{"formula": "EuAg3Au2", "sg": "Cmmm", "xc": "LDA (VWN)", "maximum site-projected spin moment [μ_B]": 6.766}
{"formula": "V4GaS8", "sg": "F-43m", "xc": "HSE06", "maximum site-projected spin moment [μ_B]": 1.435, "measured": "V4GaS8 (R3m): ordered moment = 0.3 μB (for V, the larger of two sites' moments, at 1.5 K, by neutron diffraction, on a powder)"}
{"formula": "manganese disulphide", "sg": "Pa-3", "case": "opposite spins on successive (001) layers", "xc": "HSE06", "maximum site-projected spin moment [μ_B]": 1.169, "measured": "MnS2 (pyrite, Pa-3): ordered moment = 5 μB (for Mn)"}
{"formula": "Mn2SiO5", "sg": "Cmc21", "xc": "PBE+U", "maximum site-projected spin moment [μ_B]": 4.010}
{"formula": "MgCoO2", "sg": "Pmmm", "case": "fixed CdCoO2 cell", "xc": "PBE", "maximum site-projected spin moment [μ_B]": 2.499}
{"formula": "Bi2FeAlO6", "sg": "R3", "case": "uniaxial strain ε = +3% along [0001]", "xc": "PW91", "maximum site-projected spin moment [μ_B]": 3.879}
{"formula": "Eu2MoB2", "sg": "Pnma", "xc": "PBE+U", "maximum site-projected spin moment [μ_B]": 6.730}
{"formula": "VCr4P3", "sg": "I4/mcm", "xc": "PBE", "maximum site-projected spin moment [μ_B]": 0.800}
{"formula": "MgCoGeO4", "sg": "Imma", "xc": "r2SCAN", "maximum site-projected spin moment [μ_B]": 2.427}
{"formula": "LiMnF3", "sg": "R-3c", "xc": "r2SCAN", "remark": "not the ground state", "maximum site-projected spin moment [μ_B]": 4.312}
{"formula": "BaSrLaRuO6", "sg": "R3", "case": "-3% biaxial strain in the (0001) plane", "xc": "PBE", "maximum site-projected spin moment [μ_B]": 1.539, "strain energy per atom [meV atom⁻¹]": 7.977, "average of the two in-plane principal stresses (tension taken as positive) [GPa]": -2.035}
{"formula": "Cr3Mn5O12", "sg": "R-3", "xc": "PBE+U", "maximum site-projected spin moment [μ_B]": 4.700}
{"formula": "Rb2Na3VO4", "sg": "Ibam", "xc": "PBE+U", "maximum site-projected spin moment [μ_B]": 1.840}
{"formula": "Y2FeAlO6", "sg": "Fm-3m", "case": "under 10 GPa", "xc": "PBE+U", "maximum site-projected spin moment [μ_B]": 4.325}
{"formula": "O3-NaVO2", "xc": "PBE+U", "remark": "not the ground state", "maximum site-projected spin moment [μ_B]": 1.734, "measured": "NaVO2 (C2/m): ordered moment = 0.98 μB (powder, for V)"}
{"formula": "Hf2Ti2VN5", "sg": "Imm2", "xc": "vdW-DF", "remark": "doubtful", "maximum site-projected spin moment [μ_B]": 1.165}
{"formula": "Sr4RuIrO8", "sg": "C2/m", "case": "under biaxial strain of -2% in the (010) plane", "xc": "PBEsol", "remark": "doubtful", "maximum site-projected spin moment [μ_B]": 0.594}
{"formula": "Lu3VO7", "sg": "C2221", "xc": "r2SCAN", "maximum site-projected spin moment [μ_B]": 0.000}
{"formula": "Li2MnV3O8", "sg": "R3m", "xc": "PBE+U", "maximum site-projected spin moment [μ_B]": 4.529}
{"formula": "HfCr2N3", "sg": "I4/mmm", "xc": "PBEsol", "remark": "doubtful", "maximum site-projected spin moment [μ_B]": 2.553}
{"formula": "Mn2Sb2Te5", "sg": "P-3m1", "case": "spins alternating (10-11) planes", "xc": "rev-vdW-DF2", "maximum site-projected spin moment [μ_B]": 4.072, "energy difference ΔE with respect to the ferromagnetically initialised state [meV per Mn atom]": -47.87}
{"formula": "Tl2FeGeTe4", "sg": "I-42m", "xc": "PBEsol", "maximum site-projected spin moment [μ_B]": 3.078}
{"formula": "CrI2", "sg": "P21", "case": "+1.5% biaxial strain in the (010) plane", "xc": "SCAN", "maximum site-projected spin moment [μ_B]": 3.805, "measured": "unstrained CrI2 (Cmc21): ordered moment = 2.95 μB (for Cr, 8 K, time-of-flight neutron powder diffraction)"}
{"formula": "BaV2O4", "sg": "Pca21", "xc": "r2SCAN", "maximum site-projected spin moment [μ_B]": 1.250}
{"formula": "K2VF6", "sg": "Cmcm", "xc": "PBE+U", "maximum site-projected spin moment [μ_B]": 0.980}
{"formula": "MoVSe4", "sg": "P-6m2", "xc": "PBE", "maximum site-projected spin moment [μ_B]": 1.272}
{"formula": "NiAs-type manganese monotelluride", "case": "under biaxial strain of +1.6% in the (0001) plane", "xc": "PBE", "maximum site-projected spin moment [μ_B]": 4.015, "strain energy per atom [meV atom⁻¹]": 2.695, "average of the two in-plane principal stresses (tension taken as positive) [GPa]": 1.187, "measured": "unstrained MnTe (P63/mmc): ordered moment = 4.35 μB (single crystal, for Mn, single-crystal neutron diffraction at 90 K)"}
{"formula": "Y2Mn2O7", "sg": "Fd-3m", "case": "opposite spins on successive (001) layers", "xc": "PBEsol", "maximum site-projected spin moment [μ_B]": 2.418, "energy difference ΔE with respect to the ferromagnetically initialised state [meV per Mn atom]": -0.36}
{"formula": "EuPbTi2O6", "sg": "P4/mmm", "xc": "PBEsol", "maximum site-projected spin moment [μ_B]": 6.447}
{"formula": "manganese thiophosphate", "sg": "C2/m", "case": "under biaxial strain of -1.5% in the (001) plane", "xc": "LDA", "maximum site-projected spin moment [μ_B]": 4.095, "measured": "unstrained MnPS3 (C2/m): ordered moment = 4.43 μB (for Mn, by neutron diffraction)"}
{"formula": "CoCdCr4O8", "sg": "F-43m", "xc": "LDA+U", "remark": "not the ground state", "maximum site-projected spin moment [μ_B]": 2.950}
{"formula": "Mn2BiCl", "sg": "P-6m2", "xc": "r2SCAN", "maximum site-projected spin moment [μ_B]": 4.259}